{"compound": "U2Rh2Ga", "space_group": "#127", "method": "WC", "magnetic moment [μB per atom]": 0.48}
{"compound": "In4Ge3", "space_group": "#166", "method": "r2SCAN meta-GGA", "theoretical Eg [eV]": 0.00}
{"compound": "ZrAuAl", "space_group": "#62", "method": "r2SCAN meta-GGA", "V/N [Å³/atom]": 18.4}
{"compound": "PNO2F6", "space_group": "#12", "system": "(001) in-plane biaxial strain of +2%, no out-of-plane cell relaxation", "method": "rev-vdW-DF2", "strain energy [meV atom⁻¹]": -0.472, "average in-plane stress (σxx + σyy)/2 (tensile > 0) [GPa]": 0.768}
{"compound": "HgCu5", "space_group": "#189", "method": "WC", "remark": "doubtful: it includes the strain energy of another functional's geometry", "heat of formation [eV/atom]": 0.07}
{"compound": "Mg4Zn3O7", "space_group": "#160", "method": "BLYP", "V/N [Å³/atom]": 10.2}
{"compound": "AgAuAl", "space_group": "Amm2", "method": "TM", "remark": "doubtful: it includes the strain energy of another functional's geometry", "configurational energy (Fmm2 ordering taken as zero) [meV atom⁻¹]": 6.147}
{"compound": "hexagonal La2O2S", "system": "uniaxial strain ε = -1% along [1-100]", "method": "CHGNet 0.3.0 (machine-learned potential)", "V/N [Å³/atom]": 19.8, "expt.": "unstrained La2O2S (P-3m1): volume 19.70 Å³/atom (diffraction)"}